Computed values

crystal, space group, system, functional, remark, result, experiment
ordered In0.4Al0.2Ga0.4P0.8As0.2, No. 8, -, LDA, -, direction-averaged hole mass mh (harmonic mean) 0.325 m0, -
thorium osmium hydride ThOsH6, No. 166, -, r2SCAN, -, direction-averaged hole mass mh (harmonic mean) 2.320 m0, -
NiNbP2, P63/mmc, -, r2SCAN, -, bulk resistivity at room temperature 16 μΩ cm, -
strontium cadmium oxide SrCd3O4, No. 221, -, PET-MAD-S 1.6 (machine-learned potential), -, V/N 14 A^3/atom, -
Hf2CN, Pmmn, -, LDA, -, "near-Fermi-level density of states (DOS, window half-width ≈ 0.2 eV) 0.188 states/eV per atom", -
niobium molybdenum silicide NbMoSi, No. 189, -, HSE06, -, V/N 15 A^3/atom, -
TeSeO6, No. 148, -, LDA, -, enthalpy of formation -0.8 eV per atom, -
NiAuCu2, R3m, -, r2SCAN, without LO-TO splitting, highest phonon wavenumber at q = 0 (without LO–TO splitting) 263 1/cm, -
ordered MgS0.2Te0.8, No. 119, -, MACE-MPA-0 (machine-learned potential), -, stiffness matrix element C44 18.27 GPa; ν_VRH 0.346; polycrystalline longitudinal elastic wave velocity vl 4.147 km/s; transverse elastic wave velocity in the polycrystal 2.010 km/s; Debye characteristic temperature from elastic data 212.1 K, -
ZnSe (zinc selenide), No. 59, -, PBEsol, without LO-TO splitting, highest phonon wavenumber at q = 0 (without LO–TO splitting) 245 1/cm, "ZnSe (zinc blende, F-43m): highest zone-centre phonon = 205 cm⁻¹ (powder, 300 K, Raman scattering)"
black phosphorus, -, sheared by +3% between the [100] and [001] axes, rVV10, -, "near-Fermi-level density of states (DOS, window half-width ≈ 0.2 eV) 0.026 states/eV per atom; E_strained − E_unstrained 3.037 meV atom⁻¹; τ 1.587 GPa", -
intermetallic MoTa3, No. 71, pressure: 8 GPa, LDA, -, V/N 16 A^3/atom, -
WC-type molybdenum phosphide, -, (0001) in-plane biaxial strain of +1.5%, HSE06, -, calculated band-gap energy 0.0 eV, "unstrained MoP (P-6m2): band gap = 0 eV (a metal, no gap)"
WSn2SSe5, P3m1, -, r2SCAN+rVV10, without LO-TO splitting, highest phonon wavenumber at q = 0 (without LO–TO splitting) 337 1/cm, -
Tl2H2IBr3, No. 42, -, TPSS, -, calculated band-gap energy 2.5 eV, -
FeGa2Si, P63/mmc, -3.6% biaxial strain in the (0001) plane, HSE06, -, "near-Fermi-level density of states (DOS, window half-width ≈ 0.2 eV) 0.277 states/eV per atom; E_strained − E_unstrained 48.38 meV atom⁻¹; average in-plane stress (tensile positive) -17.51 GPa", -
Ag8SF6, No. 148, (10-10) in-plane biaxial strain of +1.5%, r2SCAN+rVV10, -, E_strained − E_unstrained 0.557 meV atom⁻¹; average in-plane stress (tensile positive) 0.390 GPa, -
intermetallic Cs2CaMgBi2, No. 115, -, PBEsol, -, calculated band-gap energy 0.7 eV, -
Ca3InO, Pm-3m, at 6 GPa, r2SCAN, -, bulk resistivity at room temperature 37 μΩ cm, -
ordered ZnAl0.5Ga1.5O4, No. 166, -, r2SCAN+D4, -, enthalpy of formation -2.3 eV per atom, -
Cu3TaSe2Te2, No. 35, -, PET-MAD-S 1.6 (machine-learned potential), -, V/N 25 A^3/atom, -
intermetallic MoPd3, No. 139, -, MACE-MPA-0 (machine-learned potential), -, wavenumber of the lowest-lying optical phonon at the Brillouin zone centre (negative if imaginary) 96.61 1/cm, -
ordered In0.5Al0.5P0.25As0.75, No. 115, (110) in-plane biaxial strain of +2%, PBEsol, -, E_strained − E_unstrained 5.495 meV atom⁻¹; average in-plane stress (tensile positive) 1.754 GPa, -
zirconium tin carbide ZrSn2C3, No. 44, -, LDA, -, calculated lowest direct bandgap 1.193 eV, -